First-principles data

When cubic ordered BaTe0.75S0.25 [Pm-3m] is calculated with PBEsol (remark: without LO-TO splitting), the highest zone-center phonon is 118 cm-1. We ran PBEsol+DMFT on B2 CoHf and found that its largest lasting moment of a d shell in the paramagnet is 0.503 μB, its largest instantaneous moment of a d shell is 1.495 μB and its mass enhancement of the quasiparticles is 1.752. We ran LDA on infinite-layer SrCuO2 [P4/mmm] (+3.6% uniaxial strain along [110]) and found that its density of states within about 0.2 eV of the Fermi level is 0.192 states/eV per atom and its mean Fermi velocity is 6.406 10⁵ m/s. When monoclinic Zr2TiSe4Te2 [C2/m] is calculated with rev-vdW-DF2, the volume is 26.3 Å³/atom. We ran PBEsol on θ-Al2Cu [I4/mcm] and found that its formation energy is -0.18 eV/atom. When it is measured, the formation enthalpy is -9.75 kcal/mol (298 K). When tetragonal Hf2V [P4/nmm] is calculated with PBEsol+DMFT, the largest lasting moment of a d shell in the paramagnet is 0.302 μB, the largest instantaneous moment of a d shell is 1.931 μB and the mass enhancement of the quasiparticles is 1.131. We ran PET-OMat-S (machine-learned potential) on Mg2SiO4 [P-3m1] (+0.5% biaxial strain in the (0001) plane) and found that its volume is 10.9 Å³/atom. In experiments on unstrained Mg2SiO4 (Pnma), the volume is 10.34 Å³/atom (296 K, diffraction). When rhombohedral LiNa2BiBr6 [R3] is calculated with PET-MAD-S 1.6 (machine-learned potential) (remark: without LO-TO splitting), the highest zone-center phonon is 211 cm-1. When rhombohedral Ti2GaO [R3m] is calculated with PBEsol, the formation energy is -1.57 eV/atom. When tetragonal SrMgAu2Sn [I-4m2] is calculated with PBEsol, the volume is 23.7 Å³/atom. When trigonal Sc2AlN3 [P-3m1] (-1.5% biaxial strain in the (0001) plane) is calculated with HSEsol, the theoretical band gap is 1.32 eV. When CsCl-type IrGa [Pm-3m] is calculated with r²SCAN, the mean linear thermal expansion coefficient at 300 K is 9.862 10⁻⁶/K and the mean Grüneisen parameter at 300 K is 2.553. When PoGa2Te4 [I4/m] is calculated with LDA, the shear modulus (Hill average) is 20.27 GPa, the Young's modulus (Hill average) is 47.98 GPa, the elastic constant C11 is 53.01 GPa, the elastic constant C12 is 4.22 GPa and the elastic constant C13 is 11.94 GPa. We ran HSE06 on tetragonal MoAu6Zn [P4/mmm] and found that its formation energy is 0.12 eV/atom. We ran r²SCAN on zircon-type HfSiO4 (at 15 GPa) (remark: without LO-TO splitting) and found that its highest zone-center phonon is 1110 cm-1. In the lab, HfSiO4 (I41/amd) at ambient pressure shows a highest zone-centre phonon of 1018 cm⁻¹ (Raman spectroscopy). When rhombohedral Mg2SiGeSe6 [R3] is calculated with HSE06, the theoretical smallest direct gap is 1.301 eV and the hole mass (harmonic mean over directions) is 0.475 m_e. We ran r²SCAN on rhombohedral CaCu4P2 [R-3m] (+0.5% biaxial strain in the (0001) plane) and found that its density of states within about 0.2 eV of the Fermi level is 0.177 states/eV per atom, its energy relative to the unstrained cell is 0.560 meV/atom and its mean in-plane stress, positive in tension is 1.218 GPa. We ran PBEsol+DMFT on tetragonal CaCoMnGe2 [I-4m2] and found that its largest lasting moment of a d shell in the paramagnet is 2.294 μB and its largest instantaneous moment of a d shell is 2.810 μB. We ran PBEsol on LaCoSi [P4/nmm] and found that its lowest optical phonon at the zone centre (negative if imaginary) is 100.1 cm⁻¹. When tetragonal RbAg2H2F [I4/mmm] is calculated with PBEsol (remark: doubtful), the electron effective mass is 0.51 m_e. When GdTaSbO [P4/nmm] is calculated with SevenNet-l3i5 (machine-learned potential), the lowest optical phonon at the zone centre (negative if imaginary) is 34.38 cm⁻¹. We ran HSE06 on YTa2Ru3 [P4/mmm] and found that its density of states within about 0.2 eV of the Fermi level is 0.586 states/eV per atom. We ran PET-OMat-S (machine-learned potential) on trigonal CrTiSi3C5 [P3m1] and found that its bulk modulus is 181 GPa. We ran LDA+SOC on tetragonal Cu3AuZn4 [P4/mmm] (on the lattice of Pt3AuZn4) and found that its density of states within about 0.2 eV of the Fermi level is 0.283 states/eV per atom.